DFT results

the reaction MoO2Cl2* + H* → MoO2Cl* + HCl* on Mo/Si-terminated tetragonal MoSi2(110)
functional: harmonic transition-state theory on RPBE//rev-vdW-DF2
remark: probably too high; only an estimate, as no saddle converged
log10 of the forward reaction rate per site in s⁻¹ at unit coverages and 200 °C: 1.2
log10 of the forward reaction rate per site in s⁻¹ at unit coverages and 300 °C: 3.7
log10 of the forward reaction rate per site in s⁻¹ at unit coverages and 400 °C: 5.4
log10 k_b (s⁻¹ per site, unit coverages) at 300 °C: 11.6

dried amorphous SiO2 surface exposing strained Si sites (free OH density 1.4 nm⁻²), reaction HfCp(NMe2)3 → Hf(C5H5)(NMe2)2* + NMe2* (opening one of the surface's Si-O bonds; HfCp(NMe2)3 = (cyclopentadienyl)tris(dimethylamido)hafnium), supercell area of 1.45 nm²
functional: ωB97M-V//r²SCAN+rVV10
remark: not checked against measurements; one patch of a glass that a learned potential made; the slab has a lower form
ΔE_r for forming the adsorbed products from the non-interacting reactants: -3.91 eV

hydrogen-passivated silicon (001) 2×1 surface with one Sn neighbour in the top layer, at the nearest equivalent site not bonded to the reaction site, reaction H* + H* → H2(g) (recombinative desorption) at the two atoms of one dimer (Si-H and Si-H), surface supercell of 2.36 nm²
functional: r²SCAN+rVV10
remark: this method missed its lab check on barriers
E_a: 2.68 eV
reverse activation energy from the adsorbed products: 0.52 eV

gas-phase reaction GeF3 → GeF2 + F
functional: a collision-limit estimate on ωB97M(2)//PBE0-D3(BJ)
remark: not checked against measurements
log₁₀ of the upper-bound high-pressure-limit rate coefficient in s⁻¹ at 200 °C: -13.6
log₁₀ of the upper-bound high-pressure-limit rate coefficient in s⁻¹ at 300 °C: -8.3
log₁₀ of the upper-bound high-pressure-limit rate coefficient in s⁻¹ at 400 °C: -4.6

non-crystalline InGaZnO4 formed by cooling at 270 kelvin per picosecond, O atom (bonded to 1 In, 1 Ga and 1 Zn; 3.05 Å from the defect) at an O vacancy (charge 0; the missing O was bonded to 2 In and 2 Zn; nearest metals Zn at 1.5 Å, Zn at 1.9 Å, In at 1.9 Å, In at 2.4 Å and Ga at 3.5 Å)
functional: r2SCAN
remark: such values missed their lab check; a learned potential made the glass
nuclear quadrupole coupling constant C_Q of ¹⁷O: 4.87 MHz
quadrupolar asymmetry parameter η_Q: 0.74

second transition state in the aqueous cleavage of the Si-Cl bond of SiCl3-Cl by F⁻, 3 further explicit waters, etchant at 1 mol/L, associative path; at this point: Si-Cl breaks
functional: B3LYP-D4/C-PCM
Si-Cl bond distance (bond to the leaving group): 2.779 Å
imag. freq. (abs. value): 146 1/cm

butanal adsorbed on TiN(111), with a full layer of O in the places of the next N, coverage 1.08 per nm², intact
functional: r²SCAN+rVV10
remark: an idealized termination; a bond of the surface opens
deformation energy of the surface: 1.49 eV
adsorbate deformation energy: 0.18 eV
interaction term of the adsorption energy, with adsorbate and surface in their deformed geometries: -2.46 eV
ΔE_c,nl on adsorption (nonlocal dispersion term): -0.25 eV

RuH2(PF3)* → RuH2* + PF3* on Al-terminated RuAl(100)
functional: optB88-vdW//rev-vdW-DF2
remark: this method puts whole depositions too far uphill; an adsorbate has partly split
ΔE_r (each adsorbed species calculated separately): 0.11 eV

perovskite SrTiO3 with 1 Ti replaced by Zr in a supercell of 4 formula units, commensurately strained (001) thin film on LaNiO3, film space group P4
functional: r²SCAN+rVV10
remark: not checked against measurements; for one orientation of the dopants
calculated energy band gap: 2.68 eV

Mg-Au compound Mg3Au (space group P-3c1, no. 165)
functional: r2SCAN
lattice constant a: 8.059 Å
c lattice constant: 8.486 Å
measured: a = 8.072, c = 8.488 Å (diffraction)

LiZnGe (lithium zinc germanide) (space group P-6m2, no. 187), crystal structure from r2SCAN
functional: HSE06 + Boltzmann transport with a constant mean free path
remark: the same calculation in r2SCAN missed its lab check; so anisotropic that a polycrystal's value can lie far from the mean
apparent Hall density at T = 295 K based on the magnitude of the average R_H: 0.720 ×10²² cm⁻³
Hall-effect mobility at 295 K per nm of carrier mean free path: 3.42 cm2/V·s

Si(111) whose top-layer Si atoms each carry one H, etch step (*Si)3SiCl + Cl2(g) → (*Si)2SiCl2 + *SiCl (Cl2 breaking the Si-Si back bond), cell area 1.15 nm²
functional: rev-vdW-DF2//r²SCAN+rVV10
remark: r2SCAN+rVV10 missed its lab check on barriers; a ligand bridges two atoms, which the equation doesn't show; a lower path may exist; other bonds change too
activation energy of the reverse reaction: 0.89 eV